Tb3In5S12 (P21/m): theory against experiment

Volume: expt.: 22.64 Å³/atom (diffraction); 22.64 Å³/atom (diffraction) | calculated: DFT (r2SCAN) 22.64 Å³/atom; hybrid DFT (HSE06) 22.55 Å³/atom
Density: expt.: 5.26 g/cm³ (monoclinic, X-ray density) | calculated: hybrid DFT (HSE06) 5.29 g/cm³; DFT (r2SCAN) 5.26 g/cm³